ReW2S6 (Cm, #8); PBE+D3(BJ); cell volume per atom: 17 Å³ per atom
LaZn3Pb2 (P6/mmm); PET-OMat-S (machine-learned potential); cell volume per atom: 25 Å³ per atom
ordered Sn0.75Si0.25 (P-4m2, #115); rSCAN; cell volume per atom: 25 Å³ per atom
ordered Na0.25Li1.75O (P-43m, #215); DFT (PBEsol); cell volume per atom: 9 Å³ per atom
ZnBa2N2 (I4/mmm, #139); DFT (PBE); cell volume per atom: 23 Å³ per atom; vs observed: volume = 22.51 Å³/atom (diffraction)
diamond cubic Si; DFT (LDA); cell volume per atom: 20 Å³ per atom; vs observed: volume = 20.02 Å³/atom (298 K, diffraction)
InAl5N6 (P31m, #157); DFT (PBE); cell volume per atom: 11 Å³ per atom
SnHf2SiO8 (I-4m2, #119); DFT (PBE); cell volume per atom: 12 Å³ per atom
cubic Rb2Se; DFT (PBE); cell volume per atom: 45 Å³ per atom; vs observed: volume = 42.97 Å³/atom (diffraction)
Ga3P2N (Cmc2_1, #36); DFT (r2SCAN); cell volume per atom: 17 Å³ per atom
AlIn2ScN4 (Cmmm, #65); DFT (PBE); cell volume per atom: 12 Å³ per atom
SnGaTe2 (P4/mmm, #123); DFT (PBEsol); cell volume per atom: 28 Å³ per atom
BiZn2Ba4Sb3 (Cm, #8); PET-OMAD-S (machine-learned potential); cell volume per atom: 35 Å³ per atom
Pb4Hf2TiSnO12 (Imm2); MACE-MPA-0 (machine-learned potential); cell volume per atom: 14 Å³ per atom
Nb3Zr2C2N3 (Cm, #8); MACE-MPA-0 (machine-learned potential); cell volume per atom: 12 Å³ per atom
Zn2Cd2S3Se (Cm); Stillinger-Weber (force field); cell volume per atom: 23 Å³ per atom
SnPb2SiGe4 (Amm2); DFT (PBE); cell volume per atom: 29 Å³ per atom
Ir3Ce (R-3m, #166); DFT (LDA); cell volume per atom: 17 Å³ per atom; vs observed: volume = 17.65 Å³/atom (diffraction)
NbAs2 (C2/m, #12); DFT (PBE); cell volume per atom: 18 Å³ per atom; vs observed: volume = 18.01 Å³/atom (295 K, diffraction)
Si7Ge (P-43m); GFN1-xTB (tight binding); cell volume per atom: 22 Å³ per atom
ordered Hf0.5Ti0.5O2 (I4_1/a, #88); DFT (PBEsol); cell volume per atom: 10 Å³ per atom
GeSi2 (C2/m); PET-OMAD-S (machine-learned potential); cell volume per atom: 21 Å³ per atom
TaHfC2 (R-3m, #166); SevenNet-l3i5 (machine-learned potential); cell volume per atom: 12 Å³ per atom
Pt2BiSn (P-6m2); DFT (PBE); cell volume per atom: 22 Å³ per atom